{"formula": "HfPdSi", "sg": "Pnma, orthorhombic", "observed": "volume 16.05 Å³/atom (diffraction)", "xc": "DFT (PBEsol)", "mean atomic volume [Å^3/atom]": 15.8}
{"formula": "Ta8VCrC8", "sg": "P4/m", "xc": "DFT (PBEsol)", "mean atomic volume [Å^3/atom]": 11.5}
{"formula": "silver metaborate (AgBO2)", "sg": "C2/c, monoclinic", "xc": "MACE-MPA-0 (machine-learned potential)", "mean atomic volume [Å^3/atom]": 12.9}
{"formula": "ZrTiS2Se2", "sg": "Cm, monoclinic", "xc": "rVV10", "mean atomic volume [Å^3/atom]": 23.1}
{"formula": "AlGa3S4Se2", "sg": "Cm, monoclinic", "xc": "r2SCAN-L", "mean atomic volume [Å^3/atom]": 24.7}
{"formula": "Pd6Ga8Al", "sg": "R-3, rhombohedral", "xc": "r2SCAN meta-GGA", "mean atomic volume [Å^3/atom]": 16.1}
{"formula": "CrCo5", "sg": "Amm2, orthorhombic", "xc": "DFT (PBEsol)", "remark": "doubtful", "mean atomic volume [Å^3/atom]": 10.3}
{"formula": "HfZrTi2O8", "sg": "I-4, tetragonal", "xc": "DFT (PBEsol)", "mean atomic volume [Å^3/atom]": 10.5}
{"formula": "PbFCl-type NdSF", "observed": "volume 17.88 Å³/atom (diffraction)", "xc": "SevenNet-0 (machine-learned potential)", "mean atomic volume [Å^3/atom]": 18.2}
{"formula": "InGa3As3Bi", "sg": "Cm, monoclinic", "xc": "r2SCAN meta-GGA", "mean atomic volume [Å^3/atom]": 26.3}
{"formula": "SrSc4Ni5", "sg": "P4/mmm, tetragonal", "xc": "r2SCAN+rVV10", "mean atomic volume [Å^3/atom]": 16.7}
{"formula": "TlAsTe2", "sg": "R-3m, rhombohedral", "xc": "SevenNet-l3i5 (machine-learned potential)", "mean atomic volume [Å^3/atom]": 31.6}
{"formula": "Sc6Sb3AsSe2", "sg": "C2/m", "xc": "DFT (PBEsol)", "mean atomic volume [Å^3/atom]": 22.0}
{"formula": "GaB4As5", "sg": "Imm2", "xc": "PET-OMat-S (machine-learned potential)", "mean atomic volume [Å^3/atom]": 15.6}
{"formula": "Ba2HgAs2", "sg": "Cmc21, orthorhombic", "xc": "r2SCAN meta-GGA", "mean atomic volume [Å^3/atom]": 32.9}
{"formula": "Ti6NiAg3Al2", "sg": "I4mm", "xc": "DFT (PBEsol)", "mean atomic volume [Å^3/atom]": 15.6}
{"formula": "Ag12AlGa5", "sg": "P-62m, hexagonal", "xc": "r2SCAN+rVV10", "mean atomic volume [Å^3/atom]": 16.4}
{"formula": "CaCo4In6", "sg": "I-42m, tetragonal", "xc": "DFT (PBEsol)", "mean atomic volume [Å^3/atom]": 18.9}
{"formula": "Pb3SSe2", "sg": "C2/c, monoclinic", "xc": "r2SCAN+rVV10", "mean atomic volume [Å^3/atom]": 28.0}
{"formula": "NiSn2", "sg": "I4/mcm, tetragonal", "xc": "r2SCAN meta-GGA", "mean atomic volume [Å^3/atom]": 18.8}
{"formula": "barium orthosilicate (Ba2SiO4)", "sg": "P21/m, monoclinic", "observed": "Ba2SiO4 (Pnma): volume 15.84 Å³/atom (diffraction)", "xc": "DFT-LDA", "mean atomic volume [Å^3/atom]": 16.2}
{"formula": "NiPd7Cu2", "sg": "Amm2, orthorhombic", "xc": "EAM (force field)", "mean atomic volume [Å^3/atom]": 13.9}
{"formula": "CrCo2Ge Heusler alloy", "xc": "SevenNet-0 (machine-learned potential)", "mean atomic volume [Å^3/atom]": 11.8}
{"formula": "BaCo2N2", "sg": "I4/mcm, tetragonal", "xc": "r2SCAN meta-GGA", "mean atomic volume [Å^3/atom]": 16.4}
{"formula": "Cs2IrBr5", "sg": "P4/mmm, tetragonal", "xc": "PET-OMat-S (machine-learned potential)", "mean atomic volume [Å^3/atom]": 40.2}
{"formula": "V4Cr", "sg": "R-3m, rhombohedral", "xc": "SevenNet-0 (machine-learned potential)", "mean atomic volume [Å^3/atom]": 13.0}
{"formula": "CaCu3Si2Ge2O12", "sg": "C2/m, monoclinic", "xc": "B3LYP", "mean atomic volume [Å^3/atom]": 9.1}
{"formula": "Cs2PdAuO4", "sg": "Amm2, orthorhombic", "xc": "r2SCAN+D3(BJ)", "mean atomic volume [Å^3/atom]": 23.7}
{"formula": "Ta2MnAu9", "sg": "P4/mmm, tetragonal", "xc": "DFT (PBEsol)", "mean atomic volume [Å^3/atom]": 17.1}
{"formula": "CsRb3Cd2Pb2", "sg": "Pm, monoclinic", "xc": "r2SCAN meta-GGA", "mean atomic volume [Å^3/atom]": 44.3}
{"formula": "GdPtAl4Ge2", "sg": "C2/m, monoclinic", "xc": "r2SCAN meta-GGA", "mean atomic volume [Å^3/atom]": 19.6}
{"formula": "SiBiTe3", "sg": "P-31m, trigonal", "xc": "HSE06+D3(BJ)", "mean atomic volume [Å^3/atom]": 30.9}